{"compound": "MnVAsP", "space_group": "No. 156", "system": "1.5 GPa", "method": "PBEsol", "unit-cell edge length a [angstrom]": 3.182, "lattice parameter c [angstrom]": 6.103, "ρ_calc [g/cm³]": 6.570, "mean nearest-neighbour (NN) spacing [angstrom]": 2.342, "min. V–1NN distance [angstrom]": 2.383, "d_max from V to its first coordination shell [angstrom]": 2.478}
{"compound": "GaAl7As8", "space_group": "P-4m2", "system": "+1% biaxial strain in the (001) plane", "method": "r2SCAN", "V/N [A^3/atom]": 23.1}
{"compound": "Pt2CuIn", "space_group": "No. 123", "method": "PBEsol", "formation energy from the elements [eV/atom]": -0.37}
{"compound": "Co2Ni3Si10", "space_group": "No. 139", "method": "LAK", "V/N [A^3/atom]": 12.9}
{"compound": "nickel chromite", "space_group": "No. 74", "method": "PET-OMat-S (machine-learned potential)", "remark": "doubtful", "incompressibility [GPa]": 170, "lab value": "NiCr2O4 (I41/amd): bulk modulus 183 GPa (powder, 300 K, synchrotron XRD in helium-loaded diamond-anvil cell)"}
{"compound": "Mo2SbS2", "space_group": "P21/m", "method": "PBEsol", "unit-cell edge length a [angstrom]": 6.500, "b-axis lattice constant [angstrom]": 3.156, "lattice parameter c [angstrom]": 9.347, "ρ_calc [g/cm³]": 6.810, "mean nearest-neighbour (NN) spacing [angstrom]": 2.442, "conventional-cell β [degrees]": 106.1, "lab value": "a = 6.509, b = 3.182, c = 9.355 Å (powder X-ray diffraction, on the paper's own axes)"}
{"compound": "HfZrTi2O8", "space_group": "No. 12", "system": "(100) biaxial strain, ε = -0.5%", "method": "PBEsol", "remark": "doubtful", "electron effective mass m* [m₀]": 0.91}
{"compound": "In2SeS", "space_group": "P-3m1", "system": "+1% biaxial strain in the (0001) plane, other dimensions held", "method": "HSE06@PBE", "calculated minimum direct band gap [eV]": 1.111}
{"compound": "periclase (magnesia)", "system": "(111) biaxial strain, ε = +2.4%", "method": "HSE06@PBE", "calculated minimum direct band gap [eV]": 5.694, "lab value": "unstrained MgO (rock salt, Fm-3m): band gap 7.83 eV"}
{"compound": "MnFeCo3Pd3", "space_group": "P4mm", "system": "+1.6% biaxial strain in the (001) plane", "method": "RPBE", "net spin moment [μB per atom]": 1.61}
{"compound": "AlInMnNi", "space_group": "P4/mmm", "system": "+3% biaxial strain in the (001) plane", "method": "LDA", "electronic density of states near the Fermi level (within about 0.2 eV) [states/eV per atom]": 0.583, "spin polarisation in the vicinity of the Fermi level [%]": -8.03, "largest atomic spin magnetic moment [Bohr magnetons]": 2.308, "E(ε) − E(0) [meV atom⁻¹]": 11.72, "average of the two in-plane principal stresses (tension taken as positive) [GPa]": 4.114}
{"compound": "K2Mn6O13", "space_group": "No. 12", "method": "PBE+U", "calculated band gap on the k-point mesh, which may exceed the true gap (0 if below 0.1 eV) [eV]": 0.00}
{"compound": "Zn2SnGeO6", "space_group": "No. 146", "system": "+1.6% biaxial strain parallel to (0001), zero out-of-plane strain", "method": "MACE-MPA-0 (machine-learned potential)", "E(ε) − E(0) [meV atom⁻¹]": 7.758, "average of the two in-plane principal stresses (tension taken as positive) [GPa]": 6.928}
{"compound": "MnNi3B2C2", "space_group": "No. 187", "method": "LDA", "V/N [A^3/atom]": 7.9}
{"compound": "tin(IV) nitride", "space_group": "No. 220", "method": "PBEsol", "remark": "doubtful: the gap is so narrow that the bands may be inverted", "directionally averaged hole effective mass (harmonic mean) [m₀]": 0.908}
{"compound": "Mg2Cd2Se3Te", "space_group": "No. 156", "method": "SevenNet-0 (machine-learned potential)", "Hill shear modulus [GPa]": 13.14, "E_Hill [GPa]": 35.69, "C11 [GPa]": 60.00, "C12 [GPa]": 34.45, "C13 [GPa]": 30.10, "C33 [GPa]": 66.30}